| compound | symmetry | case | lab value | method | remark | average volume per atom [Å^3/atom] |
|---|---|---|---|---|---|---|
| TaCu$_5$ | P-62m | +2% uniaxial strain along [0001] | - | PET-MAD-S 1.6 (machine-learned potential) | - | 12.8 |
| trirutile Li$_2$TiF$_6$ | - | +1.6% biaxial strain in the (100) plane | unstrained Li2TiF6 (P42/mnm): volume 10.64 Å³/atom (diffraction) | PET-MAD-S 1.6 (machine-learned potential) | - | 10.7 |
| FeIrZn4 | C2/m | - | - | DFT (r2SCAN) | - | 13.4 |
| Ti$_7$NbS$_8$ | P-6m2 | - | - | DFT (PBEsol) | - | 14.4 |
| Zr$_3$Pd$_4$As$_4$ | I-42m | - | - | DFT (PBEsol) | - | 19.9 |
| In$_5$AlGa$_2$PAs$_7$ | Pm | -3% biaxial strain in the (100) plane | - | DFT (PBEsol) | - | 24.8 |
| NbCu$_3$Al$_2$ | P6$_3$/mmc | - | - | DFT (PBEsol) | - | 13.6 |
| V$_2$MoAl | P4$_2$/mmc | - | - | MACE-MPA-0 (machine-learned potential) | - | 14.5 |
| VMo2TaSe8 | P3m1 | +0.75% uniaxial strain along [11-20] | - | r2SCAN+rVV10 | - | 21.2 |
| MoCoGe | Pnma | at 4 GPa | - | DFT (r2SCAN) | - | 13.0 |
| CrB-type WB | - | +0.8% uniaxial strain along [010] | unstrained WB (I41/amd): volume 10.27 Å³/atom (diffraction) | PET-OMat-S (machine-learned potential) | - | 10.5 |
| HfTi$_5$Sn$_4$ | P4/m | +0.75% biaxial strain in the (001) plane | - | MACE-MPA-0 (machine-learned potential) | - | 19.7 |
| TaV$_3$Pd$_4$ | Fmm2 | - | - | PET-OMAD-S (machine-learned potential) | doubtful | 14.5 |
| Mo$_4$AuGeC$_2$ | P-6m2 | -2.4% uniaxial strain along [11-20] | - | PET-OMAD-S (machine-learned potential) | - | 13.2 |
| TiNi$_6$Si | P4/mmm | - | - | PET-OMat-S (machine-learned potential) | - | 11.2 |
| MgLa2 | I4/mmm | - | - | DFT (PBEsol) | - | 31.3 |
| Sb$_3$Se$_3$O | P6$_3$/m | - | - | DFT (r2SCAN) | - | 26.6 |
| Pb$_4$GeS$_4$Se | R3m | - | - | N12 | - | 25.5 |
| CrMnRh$_4$Al$_2$ | P4/mmm | - | - | WC | - | 13.4 |
| CaCrCoC2 | I-4m2 | 120° spiral magnetic order | - | DFT (r2SCAN) | doubtful | 12.3 |
| ZrTi$_2$NiSi$_4$ | Pm | - | - | TPSS | - | 15.2 |
| CaCd | Fd-3m | - | - | DFT (LDA) | - | 22.7 |
| Ba$_3$Mn$_2$O$_3$S$_4$ | P6$_3$ | - | - | hybrid DFT (HSE06) | - | 22.3 |
| elpasolite Cs$_2$NaInF$_6$ | - | - | volume 17.65 Å³/atom (diffraction) | DFT (PBEsol) | - | 17.5 |